First-principles data

GGA-PBE gives LaNiSi (1 1 0) in I41md, no. 109 (slab thickness = 5.9 Å) a surface energy of 1.14 J m-2.

LAK predicts that perovskite calcium manganite (1 0 0) in Pnma, no. 62 (slab thickness = 10.6 Å) (remark: not the ground state) has an ionization energy of 6.25 eV.

r²SCAN gives a neutral As vacancy (next to 3 Ga and 1 In) in In4Ga2P3As3 in Cm (36-atom cell) a mean radial shift ⟨Δr⟩ of the defect's first neighbours (negative if inward) of -0.152 Å and a largest host-atom relaxation distance of 0.942 Å.

PBE+D3(BJ) gives a sheet of Bi2Sb2STeSe4 in Pm (2 layers) a calculated bandgap energy of 0.34 eV.

rSCAN gives the point defect Ge_Ga in Cr3Ga in Pm-3n, no. 223 (doped with 25% germanium) a density of states N(E) averaged over approximately EF ± 0.4 eV of 0.668 states/eV per atom.

TPSS gives indium bismuthide in P4/nmm, no. 129 a density of states N(E) averaged over approximately EF ± 0.4 eV of 0.398 states/eV per atom.

SevenNet-0 (machine-learned potential) predicts that Sn substituting for Ga in InGa3As4 in P-43m (1 in 12) has an energy of substitution of 0.62 eV.

GGA-PBE predicts that LuAuSn in F-43m, no. 216 has a heat of formation of -0.79 eV per atom.

GGA-PBEsol predicts that the point defect Cu_In^{×} in alpha-copper indium diselenide (32-atom supercell, referenced to the pure elements) has a defect formation enthalpy ΔHf of 1.13 eV.

PBE+D4 gives CsCl-type LaZn (1 1 0) (slab thickness = 13.3 Å) (remark: doubtful: it includes the strain energy of another functional's geometry) a surface energy of 0.95 J m-2.

GGA-PBEsol predicts that K3MgCd2F9 in P-3m1, no. 164 (remark: doubtful: the cell and its end members may not have kept one structure) has an energy relative to the composition-weighted average of KMgF3 and KCdF3 in their Pm-3m forms of 1.266 meV/atom.

GGA-PBE gives the (100) surface of α-cristobalite-like CO2 in P41212 (4.1 Å film) an ionization energy of 8.08 eV.

r²SCAN gives the point defect Vac_As^{×} (site 2 of 6) in ordered Ga0.5Al0.5As in Cm, no. 8 (36-atom supercell, referenced to the pure elements) a defect formation enthalpy ΔHf of 4.26 eV.

rSCAN gives a film with its surfaces parallel to the (0001) planes of Rh3Si2 (~10 Å thick, outermost Rh replaced by Pt) an electron work function of 4.87 eV.

GGA-PBE predicts that Ti2NbCo8Al in Pmm2, no. 25 has a density of states N(E) averaged over approximately EF ± 0.4 eV of 1.358 states/eV per atom, a near-EF spin polarization of -9.96 % and a largest atomic spin magnetic moment of 0.269 μB.

GGA-PBEsol gives CoNi2B3 in C2/m, no. 12 a density of states N(E) averaged over approximately EF ± 0.4 eV of 0.386 states/eV per atom.

GGA-PBEsol predicts that the point defect Hf_Zr in zirconium nitride in P63/mmc, no. 194 (doped with 5.56% hafnium) has a density of states N(E) averaged over approximately EF ± 0.4 eV of 0.262 states/eV per atom.

r²SCAN predicts that VNbCN in R3m has a density of states N(E) averaged over approximately EF ± 0.4 eV of 0.444 states/eV per atom.

PET-OMAD-S (machine-learned potential) gives the point defect As_Si in 3R-calcium disilicide in R-3m, no. 166 (1/32 substitution) an energy of substitution of -0.18 eV.

HSE predicts that the point defect Cd_Al (site 2 of 4) in ordered AlSe0.75S0.25 in P3m1, no. 156 (1/16 substitution) has a calculated maximum bandgap in the neighbourhood of the Fermi energy of 1.332 eV, a calculated electronic gap between occupied and empty levels of 0.000 eV, a net magnetic moment of the simulation cell (spin only) of 0.966 μB and a largest atomic spin magnetic moment of 0.084 μB.

MACE-MPA-0 (machine-learned potential) predicts that NbCoPb in F-43m, no. 216 has a compression modulus of 172 GPa.

SCAN predicts that zinc-blende aluminum phosphide (1 1 0) in F-43m, no. 216 (slab thickness = 9.7 Å) has an electron affinity (EA) of 4.72 eV.

GGA-PBE predicts that MoPb2 (0001) in P6222, no. 180 (slab thickness = 10.1 Å) has a calculated bandgap energy of 0.00 eV.

PBE0@PBE gives ordered Cd0.8Hg0.2Te in Cm, no. 8 a calculated maximum bandgap in the neighbourhood of the Fermi energy of 1.473 eV and a calculated electronic gap between occupied and empty levels of 1.473 eV. In the lab, Cd0.8Hg0.2Te (alloy, F-43m) shows a band gap of 1.05 eV (300 K, optical transmission).